First-principles data

According to GGA-PBEsol, the (010) surface of Ti2NbMo3 [Amm2] (4.4 Å film) has a theoretical band gap of 0.00 eV. According to PBEsol+DMFT, Tl2MnBr4Cl2 [I4/mmm] has a theoretical band gap of 0.93 eV. According to r²SCAN, the (100) surface of ThZn4 [I4/mmm] (8.4 Å film) has a theoretical band gap of 0.00 eV. At the HSE12s+SOC level, the (110) surface of NbW3 [Fm-3m] (4.5 Å film) shows a theoretical band gap of 0.00 eV. According to HSE, CrO₄U [P2₁/c, #14] has a theoretical band gap of 3.24 eV. At the HISS level, the (100) surface of NbNiSi2 [P4/nmm] (7.1 Å film) shows a theoretical band gap of 0.00 eV. At the HSE06+D3 level, a 2D sheet of SSeSn [P2/m, #10] (1 layer) shows a theoretical band gap of 1.81 eV. When SSeSn (alloy, P-3m1) is measured, the band gap is 1.59 eV (nanostructure, diffuse reflectance). According to r²SCAN, K2CdO2 [Pbcn] has a theoretical band gap of 1.83 eV. At the r2SCAN+D3(BJ) level, a 2D sheet of ordered GaTe₀.₂₅S₀.₇₅ [Cm, #8] (1 layer) shows a theoretical band gap of 1.91 eV. At the r²SCAN level, the F₆NiPd (11-20) surface [R-3, #148] (4.9 Å film) shows a theoretical band gap of 1.61 eV. At the HSE level, Ti3Mo2C5 [C2/m] shows a theoretical band gap of 0.00 eV. At the HSE06@PBE level, Ga₂In₂S₃Se [Cm, #8] shows a theoretical band gap of 1.74 eV. According to optB86b-vdW, BaSrRh2Co2Sn4 [Imma] has a theoretical band gap of 0.00 eV. According to HSE, FeSc2SiGe [Imm2] has a theoretical band gap of 0.00 eV. At the HSE level, a (110) film of WRu2Si (about 8 Å thick (on the ordered crystal's own axes), with Ni for the outermost Ru) shows a theoretical band gap of 0.00 eV. According to HSE12s, the GeLaSeY (11-20) surface [R3m, #160] (4.2 Å film) has a theoretical band gap of 0.82 eV.